formula; symmetry; system; functional; remark; result; experiment
SiWZr; Ima2; -; PBEsol; -; mean atomic volume 16.3 Å^3/atom; -
ordered Cd0.25Zn0.75S; P-43m; -; MACE-MPA-0+D3(BJ) (machine-learned potential); -; bulk modulus 73 GPa; -
VO; Pm-3m; -; MACE-MPA-0 (machine-learned potential); -; mean atomic volume 12.1 Å^3/atom; VO (Fm-3m): volume 8.74 Å³/atom (diffraction)
Y2GeSiO7; Cm; +1.5% uniaxial strain along [001]; HSE06@PBE; -; theoretical band gap Eg 6.32 eV; -
MgPbS2; P4/mmm; -; PBEsol; -; "G_VRH 37.39 GPa; modulus of elasticity (Hill average) 94.10 GPa; C11 113.4 GPa; C12 60.65 GPa; C13 21.28 GPa; C33 150.8 GPa"; -
otavite (cadmium carbonate); -; (10-10) in-plane biaxial strain of -3.6%, no out-of-plane cell relaxation; PBE; -; theoretical Eg^dir 3.912 eV; -
ordered Hg0.5Zn0.5Te; C2/m; -; PET-OMAD-S+D3(BJ) (machine-learned potential); -; mean atomic volume 27.7 Å^3/atom; -
NbSi4Zr; F222; -; PBE; -; mean density of states in a window of roughly ±0.2 eV centred on EF 0.230 states/eV per atom; -
NaCr3F10; Fdd2; -; PBE+U; -; largest single-site spin moment (m_max) 2.890 Bohr magnetons; -
BaH6Hf; R-3m; -; PBE; -; mean atomic volume 9.2 Å^3/atom; -
AlB2-type Al2Th; -; -1.2% [0001] uniaxial strain; MACE-MPA-0 (machine-learned potential); without LO-TO splitting; highest-frequency Γ mode without LO–TO splitting 379 cm^-1; -
GaS (gallium(II) sulfide); -; 2D form, under an in-plane biaxial strain of +2.4%; PBE; -; conduction band minimum below the vacuum level 4.47 eV; -
InGa3Te4; P3m1; -; PBE+D3(BJ); -; mean atomic volume 31.2 Å^3/atom; -
CoPd; P-3m1; (0001) in-plane biaxial strain of -3%, no out-of-plane cell relaxation; PBE; "not the ground state; doubtful"; strain-induced change in total energy 35.59 meV atom⁻¹; -
periclase (magnesium oxide); -; under biaxial strain of +1.5% in the (111) plane; PBEsol; -; "strain-induced change in total energy 4.717 meV atom⁻¹; average in-plane stress (tensile positive) 5.589 GPa"; -
MgO2Pb; P4mm; -; rev-vdW-DF2; -; average electron effective mass 0.39 mₑ; -
Pb5S4Se; I-4m2; -; SCAN; -; theoretical Eg^dir 0.745 eV; -
As3Ga5InP3; Pm; -3% [100] uniaxial strain; PBEsol; -; mean atomic volume 21.9 Å^3/atom; -
Mn2CoNi5; Pmmm; -; PET-OMat-S (machine-learned potential); -; heat of formation -0.09 eV atom⁻¹; -
BaO6SrZr2; Cmmm; -; PBEsol; -; total energy with respect to the Amm2 structure -3.20 meV atom⁻¹; -
PdNi2; Immm; -2% biaxial strain in the (010) plane; PBEsol; -; "mean density of states in a window of roughly ±0.2 eV centred on EF 1.611 states/eV per atom; spin polarization around the Fermi energy -79.05 %; largest single-site spin moment (m_max) 0.703 Bohr magnetons; strain-induced change in total energy 6.634 meV atom⁻¹; average in-plane stress (tensile positive) -4.760 GPa"; -
Hf3SnS8; -; sheet; r²SCAN; -; average in-plane Young's modulus of the sheet 74.47 N/m; -
ordered Zr0.6Ti0.4N; C2/m; under biaxial strain of -3% in the (100) plane; PBE; -; "maximum distance from Zr to its first-shell neighbors 2.307 Å; out-of-plane strain normal to (100) 1.849 %"; -
SnSe2 (tin diselenide); -; 2D form, at the lattice parameters of SnS2; PBE; -; lowest ω_opt(Γ) (< 0 if imaginary) 108.7 cm^-1; -
AgCo10Ni; P3m1; -; EAM (force field); -; bulk modulus 169 GPa; -
MgZnSSe; P3m1; +1.6% uniaxial strain along [0001], other dimensions held; PBEsol; -; "mean nearest-neighbor separation 2.412 Å; shortest Se–X distance (X in the first shell) 2.457 Å; maximum distance from Se to its first-shell neighbors 2.605 Å"; -
Te4TiZn; P2/m; -; rVV10; -; "density ρ 5.864 g cm⁻³; mean nearest-neighbor separation 2.778 Å; lattice parameter a 5.922 Å; b-axis lattice constant 3.944 Å; c-axis length 7.609 Å; β (conventional cell) 96.47 degrees"; -
ThVB4; Cmmm; -; SevenNet-0 (machine-learned potential); -; mean atomic volume 10.9 Å^3/atom; -
tetragonal RuTa; -; at 3 GPa; PBE; -; "mean density of states in a window of roughly ±0.2 eV centred on EF 0.954 states/eV per atom; Fermi-surface average of vF 5.155 10⁵ m/s"; -
ordered Sn0.25Si0.75; R3m; under biaxial strain of +1.5% in the (0001) plane; HSE06; -; theoretical band gap Eg 0.48 eV; -
O9STe2; Cmmm; at 4 GPa; PBE; -; "maximum distance from Te to its first-shell neighbors 1.966 Å; relative change in volume ΔV/V0 -3.592 %"; -
F4MnNa; P21/c; -; PBE+U; -; largest single-site spin moment (m_max) 3.860 Bohr magnetons; ordered moment 3.52 μB (for Mn, 4 K, neutron powder diffraction)